[r²SCAN+rVV10] ZnPd₈Mn₂MgBa₈ [P2/m]: volume per atom = 32.6 Å3/atom
[r2SCAN] CsDyCdSe3 [Cmcm]: volume per atom = 32.0 Å3/atom [experiment: volume 31.00 Å³/atom (153 K, diffraction)]
[r²SCANh] Be₉C₃N₂ [Pnnm]: volume per atom = 6.8 Å3/atom
[r2SCAN] ScAg12 [Im-3]: volume per atom = 18.1 Å3/atom
[r²SCAN+rVV10] AgAl3As2Te2 [P-4m2]: volume per atom = 26.3 Å3/atom
[r²SCAN+rVV10] aluminum monotelluride (AlTe) [P6₃/mmc]: volume per atom = 31.4 Å3/atom
[PBEsol] TiSiS [P4/nmm]: volume per atom = 14.4 Å3/atom
[PBEsol] orthorhombic LaYO3 [Pnma]: volume per atom = 14.9 Å3/atom
[r2SCAN] Rh₁₆Co₅Ge₇ [P4/mmm]: volume per atom = 14.2 Å3/atom
[r2SCAN] AuCaC₄ [Pmma]: volume per atom = 13.9 Å3/atom
[PBEsol] Au₂CuZr₆ [Fmmm]: volume per atom = 20.0 Å3/atom
[r2SCAN] GeSi₇ [R3m]: volume per atom = 20.4 Å3/atom